Calculated properties

CoPbO6At (space group P312, no. 149)
functional: HSE06
remark: doubtful
calculated largest gap near EF: 1.232 eV

Cd3Hg3Se2Te4 (space group P1)
functional: HSE06
calculated largest gap near EF: 0.864 eV
calculated energy gap between occupied and unoccupied states: 0.864 eV

ZnS (space group P3m1), W substituting for Zn (site 3 of 8), 1 in 24
functional: PBE0
calculated largest gap near EF: 1.972 eV
calculated energy gap between occupied and unoccupied states: 1.515 eV
measured: undoped ZnS (phase not stated): band gap 3.6 eV (300 K)

AgBGeO4 (space group I-4, no. 82)
functional: HSE06
calculated largest gap near EF: 3.590 eV
calculated energy gap between occupied and unoccupied states: 3.590 eV

YSc4InN6 (space group Pm, no. 6), neutral Sc vacancy (site 4 of 4), 24-atom cell
functional: HSE06
remark: doubtful: the moment doesn't fit the electron count, so bands are partly filled on this k-mesh
calculated largest gap near EF: 1.219 eV
calculated energy gap between occupied and unoccupied states: 0.000 eV
net magnetic moment of the simulation cell (spin only): 2 μB
highest spin magnetic moment among all atomic sites: 0.458 μB

InGa4P4As (space group R3m, no. 160), neutral As on the Ga site (site 4 of 4), 30-atom cell
functional: PBEsol
calculated largest gap near EF: 0.254 eV
calculated energy gap between occupied and unoccupied states: 0.254 eV

InGa3Se4, Si substituting for Ga (site 1 of 3) in a sheet, 16.7% Si
functional: SCAN+rVV10
calculated largest gap near EF: 1.363 eV
calculated energy gap between occupied and unoccupied states: 0.000 eV

Gd2Ge2O7 (space group C2/m, no. 12)
functional: HSE06
calculated largest gap near EF: 5.630 eV
calculated energy gap between occupied and unoccupied states: 5.630 eV
highest spin magnetic moment among all atomic sites: 6.927 μB

Ga8TeSe5S2 (space group Pm, no. 6), neutral Te interstitial, 32-atom cell
functional: HISS
calculated largest gap near EF: 1.515 eV
calculated energy gap between occupied and unoccupied states: 1.515 eV

AgIn3P2Te2 (space group P-4m2, no. 115), In-site Sb (next to 2 P and 2 Te), 1 in 12
functional: PBE0
calculated largest gap near EF: 0.799 eV
calculated energy gap between occupied and unoccupied states: 0.799 eV

Ga6P4SbAs (space group C222)
functional: M06-SX
calculated largest gap near EF: 1.664 eV
calculated energy gap between occupied and unoccupied states: 1.664 eV

ZrS2I2, I-site Se in a sheet, 1 in 12
functional: HSE06
calculated largest gap near EF: 1.382 eV
calculated energy gap between occupied and unoccupied states: 1.382 eV
net magnetic moment of the simulation cell (spin only): 1 μB
highest spin magnetic moment among all atomic sites: 0.600 μB

BaCdS2 (space group Pnma, no. 62), Cd-site Zn, 1 in 8
functional: HSE06
remark: doubtful: this method may have relaxed the cell to another structure than the given one
calculated largest gap near EF: 2.765 eV
calculated energy gap between occupied and unoccupied states: 2.765 eV

stannite-type Cu2ZnGeS4, Ge-site W, 1 in 4
functional: HSEsol
calculated largest gap near EF: 0.872 eV
calculated energy gap between occupied and unoccupied states: 0.872 eV
net magnetic moment of the simulation cell (spin only): 2 μB
measured: undoped Cu2ZnGeS4 (stannite, I-42m): band gap 2.25 eV (300 K, direct)

Rb2SeCl6 (space group Fm-3m, no. 225), Se-site W, 1 in 4
functional: LDA
calculated largest gap near EF: 2.083 eV
calculated energy gap between occupied and unoccupied states: 0.000 eV

Ga12Al2CN13 (space group C2, no. 5)
functional: HSE06
remark: doubtful: the run may have ended in a false, metastable or unconverged electronic or spin state
calculated largest gap near EF: 2.495 eV
highest spin magnetic moment among all atomic sites: 0.139 μB

Na2MnSnSe4 (space group P-4), neutral Na vacancy (site 1 of 2), 32-atom cell
functional: r2SCAN
calculated largest gap near EF: 1.383 eV
calculated energy gap between occupied and unoccupied states: 0.000 eV

PdTl2Br2Cl4 (space group I4/mmm, no. 139)
functional: DD-r2SCANH
calculated largest gap near EF: 1.646 eV
calculated energy gap between occupied and unoccupied states: 1.646 eV

MgCd5S2Se4 (space group R3, no. 146)
functional: HSE06
calculated largest gap near EF: 2.043 eV
calculated energy gap between occupied and unoccupied states: 2.043 eV

MgCdHgTe3 (space group Cm, no. 8)
functional: HSE06
calculated largest gap near EF: 1.459 eV
calculated energy gap between occupied and unoccupied states: 1.459 eV

TiVCl6 (space group C2/m, no. 12), vanadium-site Co, 1 in 4
functional: optPBE-vdW
remark: doubtful
calculated largest gap near EF: 0.319 eV

rhombohedral Al4C3, Al-site W (4-fold site), 1 in 28
functional: HSE03
remark: doubtful: the moment doesn't fit the electron count, so bands are partly filled on this k-mesh
calculated largest gap near EF: 1.169 eV
calculated energy gap between occupied and unoccupied states: 0.000 eV
net magnetic moment of the simulation cell (spin only): 1.5 μB
highest spin magnetic moment among all atomic sites: 0.736 μB
measured: undoped Al4C3 (R-3m): band gap 3.0 eV (approximate value)

Ga2Al4As5Sb (space group R3, no. 146)
functional: HSE06
calculated largest gap near EF: 1.431 eV
calculated energy gap between occupied and unoccupied states: 1.431 eV

Cu2ZnGeTe4 (space group I-42m, no. 121)
functional: HSE06
remark: doubtful
calculated largest gap near EF: 0.356 eV
calculated energy gap between occupied and unoccupied states: 0.356 eV

In2Ga2PAs3 (space group C2)
functional: HSE06
calculated largest gap near EF: 1.067 eV
calculated energy gap between occupied and unoccupied states: 1.067 eV

HfSnO4 (space group Pmmm, no. 47), O-site Cl (next to 1 Hf and 2 Sn), 12.5% Cl
functional: PBEsol
calculated largest gap near EF: 0.607 eV
calculated energy gap between occupied and unoccupied states: 0.000 eV

Ga7P2As4Sb (space group Cm, no. 8), neutral As on the Ga site (site 2 of 7), 42-atom cell
functional: HSEsol
calculated largest gap near EF: 0.377 eV
calculated energy gap between occupied and unoccupied states: 0.377 eV

RbGaSbH (space group P3m1), Bi substituting for Sb, 1 in 9
functional: HISS
calculated largest gap near EF: 1.592 eV
calculated energy gap between occupied and unoccupied states: 1.592 eV

Sc2PbHfO6 (space group R3), Mg substituting for Sc (site 2 of 2), 1 in 8
functional: DD-RSH-CAM
calculated largest gap near EF: 2.899 eV
calculated energy gap between occupied and unoccupied states: 1.798 eV
net magnetic moment of the simulation cell (spin only): 1 μB
highest spin magnetic moment among all atomic sites: 0.204 μB

tetragonal BaTiO3 (space group P4mm), Mg substituting for Ti, 12.5% Mg
functional: AK13
calculated largest gap near EF: 2.512 eV
calculated energy gap between occupied and unoccupied states: 0.000 eV
measured: undoped BaTiO3 (tetragonal, P4mm): band gap 3.2 eV

InGaP2 (space group R-3m, no. 166), In-site Hg, 1 in 8
functional: HSE06
calculated largest gap near EF: 0.305 eV
calculated energy gap between occupied and unoccupied states: 0.000 eV
measured: undoped InGaP2 (alloy, F-43m): band gap 1.9 eV (295 K)

La2SnO5 (space group Pbam, no. 55)
functional: HSE06
calculated largest gap near EF: 3.854 eV
calculated energy gap between occupied and unoccupied states: 3.854 eV